Simulation summary

[r2SCAN meta-GGA] MgTi₅O₁₀ in P2₁/m, no. 11: bulk elastic modulus = 185 GPa
[r2SCAN meta-GGA] Ca₃SnO(101̄7) surface in R3̄m, no. 166 (remark: may be polar): surface energy γ = 1.06 J m-2
[r2SCAN meta-GGA] Ba₂AlNbO₆ in P6₃mc, no. 186: cell volume per atom = 13.5 Å^3/atom
[r2SCAN+rVV10] BaSr₂La₃Te₆ in P4/mmm, no. 123: formation enthalpy = -1.90 eV per atom
[r2SCAN meta-GGA] orthorhombic perovskite LuCoO₃(121) surface, nonmagnetic calculation: surface energy γ = 1.83 J m-2
[r2SCAN meta-GGA] fluorite-type LaH₂: cell volume per atom = 15.2 Å^3/atom [expt.: volume 15.09 Å³/atom (diffraction)]
[HSE06 hybrid DFT] RaTiN₂ in Cmce, no. 64: calculated min. direct gap = 2.55 eV, bandgap calculated with spin–orbit coupling (SOC) = 2.55 eV
[r2SCAN+rVV10] Ca₃Pb₂SnTe₆(131) surface in C2/m, no. 12: surface energy γ = 0.38 J m-2
[HSE06 hybrid DFT] Sr₃Ga₂As₂S₂ in R3̄m, no. 166: calculated min. direct gap = 0.93 eV, bandgap calculated with spin–orbit coupling (SOC) = 0.87 eV
[r2SCAN meta-GGA] Sr5LaAlHf3Ge2O18 in Cm: formation enthalpy = -3.25 eV per atom
[r2SCAN meta-GGA] Mg₂HgSn₃I₁₂(11̄1) surface in P1̄, no. 2: surface energy γ = 0.08 J m-2
[r2SCAN meta-GGA] Ag₃Ge₂Si₃P₆(332) surface in I4̄3m, no. 217 (remark: may be polar): surface energy γ = 1.06 J m-2
[r2SCAN meta-GGA] Pt₃Si in Immm, no. 71: magnetization M = 0.00 μB/atom
[r2SCAN meta-GGA] Sc₂WRu₅B₂(311) surface in P4/mbm, no. 127: surface energy γ = 2.74 J m-2
[r2SCAN meta-GGA] NbSi₂ in C222, no. 21: cell volume per atom = 14.6 Å^3/atom [expt.: NbSi2 (P6222): volume 14.60 Å³/atom (diffraction)]
[a learned potential, on slabs that it relaxed and DFT didn't] Cu₁₅Sn₁₆I in R3̄m, no. 166: ⟨γ⟩_Wulff (MLIP-relaxed slabs, not DFT-relaxed) = 0.65 J m-2, area fraction of the dominant facet family in the Wulff shape (MLIP-relaxed slabs, no DFT relaxation) = 56 %, Wulff shape flatness (MLIP-relaxed slabs, no DFT relaxation) = 2.4, Wulff shape elongation (MLIP-relaxed slabs, no DFT relaxation) = 1, Wulff shape sphericity (MLIP-relaxed slabs, no DFT relaxation) = 0.79
[r2SCAN meta-GGA] SnB₃O₆ in Pa3̄, no. 205: magnetization M = 0.00 μB/atom
[r2SCAN+U] AlTi₃O₈ in P1̄, no. 2: calculated energy band gap = 0.45 eV
[G₀W₀@r2SCAN] Sr₃As₂S₆ in R3c, no. 161, against: CdTe: calculated electronic energy gap Eg in the G0W0 approximation = 3.34 eV
[r2SCAN meta-GGA] Ba₂Sr₃O(O₂)₄(112) surface in I4/mmm, no. 139: surface energy γ = 0.54 J m-2
[r2SCAN meta-GGA] Sr₂BiScO₆ in P2₁/c, no. 14, neutral O monovacancy: change in net spin moment caused by a single vacancy = 0.00 Bohr magnetons
[r2SCAN meta-GGA] Tm6GaSb2 in P-62m, face: (0 0 1): contribution of {0001} to the surface area of the equilibrium crystal shape (ECS) = 5 %
[r2SCAN meta-GGA] Bi2NiGeO6 in R3: formation enthalpy = -1.40 eV per atom
[r2SCAN meta-GGA] FeCoGe2 in P21, (101) surface: surface energy γ = 1.15 J m-2